Simulation summary

crystal	space group	case	measured	method	remark	result
Gd1 Ru2 Si2	I4/mmm, tetragonal	-	ordered moment 6.98 μB (tetragonal ThCr2Si2-type, for Gd, 5 K, neutron powder diffraction)	DFT-PBE	-	density of states within about 0.4 eV of the Fermi level 0.546 states/eV per atom; spin polarisation near the Fermi level -10.52 %; largest spin moment on one atom 6.806 μB
hafnium diboride	P-3m1, trigonal	neutral N at an interstitial site (N_i), supercell of 54 atoms, under boron-rich conditions	-	DFT-PBEsol	-	formation energy 3.8 eV
ordered Hg0.4Zn0.6S	-	(11-20) film, thickness ≈ 8 Å, indices referred to the ordered cell	-	PBE0@PBE	-	calculated band gap 3.1 eV
ordered GaTe0.5Se0.5	P-6m2, hexagonal	-	-	PET-OMat-S+D3(BJ) (machine-learned potential)	-	volume 27 Å³/atom
Al2 Bi1 La1 O6	P42/mcm, tetragonal	-	-	SevenNet-0+D3(BJ) (machine-learned potential)	-	volume 11 Å³/atom
VAsO5	P-1	sheet, 2 layers	-	LDA+U	-	electron affinity 7.0 eV
layered hexagonal aluminum nitride	-	(11-20) face, film thickness 6.6 Å	bulk AlN (wurtzite, P63mc): band gap 6.28 eV (300 K)	DFT (LDA)	-	calculated band gap 2.1 eV
ordered In0.25Ga0.75Te0.5Se0.25S0.25	-	sheet	-	DFT-r2SCAN	doubtful	ionization potential 5.6 eV
thallium bismuth sulfide	R-3m, rhombohedral	neutral missing S atom (v_S), supercell size: 28 atoms, reference: pure elements	-	DFT-PBE	doubtful	formation energy 1.6 eV
YNbO4	P2/c	(001) surface, 10.5 Å film	-	DFT-r2SCAN	-	surface energy 1.1 J/m2
Al1 Ga1 In4 Sb6	Pm, monoclinic	neutral missing In atom (v_In) (site 4 of 4), supercell size: 24 atoms, reference: pure elements	-	DFT-r2SCAN	doubtful	formation energy 2.7 eV
silicon carbide	Cm, monoclinic	B substituting for Si (B_Si) (site 3 of 4), on 1 of 16 sublattice sites	-	DFT-r2SCAN	-	lattice constant a 11.33 Å; lattice constant b 3.042 Å; lattice constant c 5.066 Å; mean distance from the doped site to its 4 nearest neighbours 1.737 Å; change in volume per atom -2.219 %
Cu2 Ni1	C2/m, monoclinic	(1 1 0) face, film thickness 7.4 Å	-	EAM (force field)	-	surface energy 2.6 J/m2
rock-salt NaCl	Fm-3m	(001) surface, 14.0 Å film	NaCl (Fm-3m): ionisation energy 8.54 eV (photoelectric threshold)	DFT (LDA)	-	ionization potential 6.6 eV
In2 Mg1 Sn1	Cmmm, orthorhombic	-	-	DFT-PBE	-	density 5.988 g/cm³; mean distance to the nearest neighbour 3.245 Å; lattice constant a 6.490 Å; lattice constant b 9.485 Å; lattice constant c 3.357 Å; mean distance from In to its 12 nearest neighbours 3.319 Å
Al1 N1 O4	P21, monoclinic	(0 0 1) face, film thickness 7.9 Å	-	DFT-r2SCAN	-	electron affinity 6.5 eV
ordered Bi2Te0.25Se0.75	P3m1, trigonal	Sb substituting for Bi (Sb_Bi) (site 6 of 8), on 1 of 32 sublattice sites	-	DFT (LDA)	doubtful: it includes the strain energy of another functional's geometry	substitution energy 0.0 eV
Al8Se7S	Pm	I substituting for Se (site 5 of 7), 1 in 14	-	rev-vdW-DF2	-	substitution energy 1.3 eV
Nb5 Sb4	I4/m, tetragonal	neutral O at an interstitial site (O_i), 27 atoms per supercell	-	DFT-PBE	-	density of states within about 0.4 eV of the Fermi level 0.516 states/eV per atom
ordered Ba0.5Sr0.5TiO3	R3m, rhombohedral	-	-	DFT-PBE	-	volume 13 Å³/atom
ordered Al0.75In0.25	R-3m, rhombohedral	Sn substituting for In (Sn_In), biaxial ε_∥ = -1.5% on (111), doping level 1/9	-	DFT-PBE	-	density of states within about 0.4 eV of the Fermi level 0.440 states/eV per atom
ordered Cd0.5Zn0.5O	P3m1, trigonal	neutral missing Zn atom (v_Zn) (site 2 of 2), supercell size: 32 atoms, reference: pure elements	-	PBEsol+D3	doubtful: it includes the strain energy of another functional's geometry	formation energy 5.7 eV
Ba3SrHg2Bi4	Cm	-	-	MACE-MPA-0 (machine-learned potential)	-	bulk modulus 23 GPa
In3AlGa2P3As3	P31m	neutral In-on-P antisite, 36-atom cell	-	DFT-PBE	doubtful: the moment doesn't fit the electron count, so bands are partly filled on this k-mesh	calculated gap between filled and empty levels 0.000 eV
ordered Sn0.5Si0.5O2	C2221, orthorhombic	(1 1 0) face, film thickness 15.3 Å	-	PW91	-	calculated band gap 2.6 eV
ordered Hf0.5Zr0.5N	P-6m2, hexagonal	(11-20) face, film thickness 6.3 Å	-	vdW-DF-cx	doubtful: it includes the strain energy of another functional's geometry	surface energy 3.1 J/m2
ordered Na0.5Li0.5Cl	R-3m, rhombohedral	(11-20) face, film thickness 5.6 Å	-	DFT-PBEsol	-	surface energy 0.4 J/m2
half-Heusler LuNiSb	F-43m, cubic	Co substituting for Ni (Co_Ni), on 1 of 8 sublattice sites	-	DFT-PBEsol	-	calculated widest gap near the Fermi level 0.207 eV; calculated gap between filled and empty levels 0.000 eV
hafnium diselenide	-	sheet, at an in-plane biaxial strain of +1%	-	DFT-HSE06	-	ionization potential 6.1 eV
zirconia	-	(101) film, roughly 15 Å in thickness, outermost O sites occupied by Se	-	DFT-PBEsol	-	mean distance to the nearest neighbour 2.183 Å; height between the outermost atoms 15.03 Å; distance from a replaced site to the nearest atom of the rest of the film 2.649 Å
Ag1 Br2 Cu1	P-4m2, tetragonal	-	-	GFN1-xTB (tight binding)	-	volume 28 Å³/atom
Al4 As1 B4 N4 Sb3	P-6m2, hexagonal	-	-	PBE+D3(BJ)	doubtful: the cell and its end members may not have kept one structure	energy of mixing from AlBNAs and AlBNSb in the P-6m2 structure -0.940 meV/atom